{"formula": "HfGe2O6", "sg": "C2/c", "xc": "DFT-HSE06", "calculated minimum direct band gap [eV]": 5.96}
{"formula": "Sn2Te5", "sg": "R-3m, No. 166", "xc": "r²SCAN+rVV10", "ΔEf [eV/atom]": -0.14}
{"formula": "ZnAlReO3N", "sg": "P-4m2, No. 115", "xc": "DFT-r2SCAN", "electronic contribution to the dielectric constant from r2SCAN": 5.00}
{"formula": "Hf4Bi2P3", "sg": "P63/mmc", "xc": "r²SCAN+D4", "ΔEf [eV/atom]": -0.89}
{"formula": "kesterite-type copper magnesium tin selenide", "xc": "DFT-r2SCAN", "V/N [Å3/atom]": 24.0}
{"formula": "Ca2Co17", "sg": "R-3m", "xc": "DFT-r2SCAN", "theoretical density [g/cm³]": 7.45, "E_coh [eV/atom]": 4.38, "DOS at EF [per eV per atom]": 0.70}
{"formula": "InAl2Sb3", "sg": "P63mc, No. 186", "case": "H interstitial", "xc": "the study of a defect (r²SCAN+rVV10, against HSE06's band edges)", "ΔHf of the defect at EF = E_VBM + Eg/2 in its most favorable growth limit [eV]": 1.36}
{"formula": "Bi23MoAs8Te24", "sg": "Cm, No. 8", "xc": "r²SCAN+rVV10", "ΔEf [eV/atom]": -0.12}
{"formula": "Ti4GaGe", "sg": "P-6m2", "xc": "revTPSS", "theoretical density [g/cm³]": 5.97, "DOS at EF [per eV per atom]": 1.04}
{"formula": "Al5Si4C4N5", "sg": "P3m1, No. 156", "xc": "G0W0 with the Bethe-Salpeter equation (from r²SCAN)", "remark": "estimated for the indirect exciton, with the direct one at 2.55 eV", "calculated optical gap E_opt from G_0W_0 plus the Bethe-Salpeter equation [eV]": 1.33}
{"formula": "PtSiS", "sg": "Pca21", "xc": "DFT-PBEsol", "V/N [Å3/atom]": 16.0}
{"formula": "(0001)-oriented WRu3 surface", "sg": "P-6m2, No. 187", "case": "slab: large", "xc": "RPBE", "RPBE-calculated nitrogen adsorption energy ΔE_N* [eV]": -1.07, "RPBE-calculated oxygen adsorption energy ΔE_O* [eV]": -0.41, "RPBE adsorption energy difference E_ads(N) − E_ads(O) [eV]": -0.66}
{"formula": "KSr4P2I3", "sg": "Immm, No. 71", "case": "Te-on-I substitution", "xc": "DFT-r2SCAN", "RT width of the acceptor PL band [eV]": 0.35}
{"formula": "TiSi2AsPS2", "sg": "Pnma, No. 62", "xc": "DFT-r2SCAN", "bulk modulus B0 [GPa]": 30}
{"formula": "orthorhombic plumbous oxide", "xc": "DFT-HSE06", "calculated minimum direct band gap [eV]": 3.14, "calculated SOC-corrected band gap [eV]": 2.83, "observed": "band gap 2.8 eV (massicot (β), approximate value); PbO (P4/nmm): smallest direct gap 2.84 eV (300 K, optical absorption)"}
{"formula": "(211)-oriented Ti6C2N surface", "sg": "P42/mnm, No. 136", "xc": "DFT-r2SCAN", "surface energy γ [J/m²]": 2.75}
{"formula": "Lu5Co6Ni5", "sg": "R-3m, No. 166", "case": "neutral Ni vacancy", "xc": "DFT-r2SCAN", "change in net spin moment caused by a single vacancy [μ_B]": 0.29}
{"formula": "ordered HfTa0.5Nb0.5C2", "sg": "R-3m, No. 166", "xc": "DFT-PBEsol", "V/N [Å3/atom]": 11.5}
{"formula": "Bi2Si3O9", "sg": "P63/m, No. 176", "xc": "the study of doping limits (r²SCAN, against HSE06's band edges)", "n-type doping limit below the conduction band minimum [eV]": 0.99, "p-type dopability limit above the valence band edge [eV]": 0.77}
{"formula": "GdIn10GaGe6Te36", "sg": "P1, No. 1", "xc": "DFT-HSE06", "calculated E_gap [eV]": 1.24}
{"formula": "ordered GaAs0.875P0.125", "sg": "F-43m, No. 216", "xc": "DFT-r2SCAN", "shallow-donor binding energy in the hydrogenic effective-mass approximation [meV]": 5.0, "effective donor Bohr radius aD [Å]": 108.2, "ε_static (point-charge screening)": 13.2}
{"formula": "(CO2)(SO2F2)", "sg": "Cmm2, No. 35", "case": "(101) face", "xc": "r²SCAN+rVV10", "surface energy γ [J/m²]": 0.13}
{"formula": "HgBe7Te8", "sg": "P3m1, No. 156", "xc": "r²SCAN+rVV10", "theoretical density [g/cm³]": 5.58, "ΔE vs. competing phases [meV/atom]": 35, "E_coh [eV/atom]": 3.37}
{"formula": "Bi3MoO6Cl3", "sg": "P21/m, No. 11", "xc": "DFT-HSE06", "calculated minimum direct band gap [eV]": 3.35, "calculated SOC-corrected band gap [eV]": 1.94}